Sn2ZnCdTe4 in P3m1, +1% biaxial strain in the (0001) plane by rev-vdW-DF2 (remark: doubtful: the gap is so narrow that the bands may be crossed or inverted) → calculated bandgap 0.12 eV
tetragonal MnHgSeTe in No. 115 by HSE06 hybrid DFT (remark: not the ground state) → calculated bandgap 0.61 eV
C15Bi2O15W3 in P-1, at 1.5 GPa by r²SCAN+rVV10+SOC (remark: doubtful: the cell isn't fully relaxed) → calculated bandgap 1.83 eV
Ruddlesden–Popper Sr3Ti2O7 in I4/mmm by DD-RSH-CAM → calculated bandgap 4.61 eV; vs measured: band gap 3.14 eV (powder, UV-visible diffuse reflectance)
orthorhombic In3PAs2 in No. 44, biaxial ε∥ = +1.6%, (001) plane by HSE06 hybrid DFT → calculated bandgap 0.50 eV; vs measured: unstrained In3PAs2 (alloy, F-43m): band gap 0.7 eV (0 K, transmission edge and photoluminescence)
tetragonal ZnNiY2 in No. 123 by HISS → calculated bandgap 0.00 eV
orthorhombic MgTeMoO6 in No. 18, biaxial ε∥ = +3%, (001) plane by DD-r²SCANH → calculated bandgap 4.96 eV
orthorhombic GaCu8Ge2 in No. 71 by HSE06 hybrid DFT → calculated bandgap 0.00 eV
cubic double perovskite ZnUBa2O6 by PBEsol+U → calculated bandgap 2.99 eV
trigonal AgScSe2 in No. 156, in the ScAgS2 lattice by AM05 → calculated bandgap 0.75 eV
tetragonal yttrium orthovanadate (YVO4) in No. 141 by DD-r²SCANH → calculated bandgap 5.34 eV; vs measured: band gap 3.8 eV
rhombohedral YLaAsSb in No. 160 by DFT (PBEsol) → calculated bandgap 0.00 eV